Task: estimate the PBE+D3(BJ) result for Ti3F6Br4Cl2 in C2/m.
Answer: mean nearest-neighbour distance of Cl 2.243 Å and mean nearest-neighbour distance of Br 2.400 Å

Q: What does GGA-PBEsol give for the Er_Ti defect in titanium dioxide in Pnma (1-in-8 replacement)?
A: The cell length a is 6.036 Å, the b-axis lattice constant is 3.781 Å, the unit-cell parameter c is 9.090 Å, the ⟨d_NN⟩ (dopant site, 5-fold coordination) is 2.089 Å and the change in average atomic volume is 4.818 %.

Q: What does r²SCAN give for palladium diselenide(100) surface in Pa-3 (12.6 Å thin film)?
A: The WF is 5.04 eV.
In experiments on PdSe2 (puckered pentagonal layered, Pbca), the work function is 4.88 eV (film, 20 layers, Kelvin probe force microscopy).

Task: estimate the GGA-PBE result for Li4BaN2 in I41/amd.
Answer: average electron effective mass 0.28 m_0

Task: estimate the revPBE result for In3Al2GaP3As3(010) surface in Cm (6.1 Å thin film) (remark: doubtful: it includes the strain energy of another functional's geometry).
Answer: surface energy σ 0.61 J m⁻²

Task: estimate the GGA-PBEsol result for Zn4Se2TeS(100) surface in I-42m (5.7 Å thin film).
Answer: ionization potential (IP) 5.77 eV

Q: What does GGA-PBE give for orthorhombic platinum monogermanide(100) surface (8.6 Å thin film) (remark: doubtful: it includes the strain energy of another functional's geometry)?
A: The surface energy σ is 1.25 J m⁻².

Task: estimate the PET-OMat-S (machine-learned potential) result for PtPdSi2 in Pmn21.
Answer: B_0 158 GPa

Q: What does PET-MAD-S 1.6 (machine-learned potential) give for TiVGe2(100) surface in Imm2 (9.5 Å thin film)?
A: The surface energy σ is 1.76 J m⁻².

Q: What does r2SCAN+SOC give for protactinium dicarbide(001) surface in I4/mmm (9.1 Å thin film) (remark: doubtful: it includes the strain energy of another functional's geometry)?
A: The surface energy σ is 1.65 J m⁻².

Task: estimate the GGA-PBEsol result for CoMnCTe(100) surface in Pmn21 (7.4 Å thin film).
Answer: DOS within ~0.2 eV of E_F 0.774 states/eV per atom, spin polarization around the Fermi energy -17.75 % and maximum spin magnetic moment on a single atom 2.479 μB

Q: What does GGA-PBEsol give for lithium arsenide(111) surface in Pm-3m (6.8 Å thin film)?
A: The calculated band gap is 0.00 eV.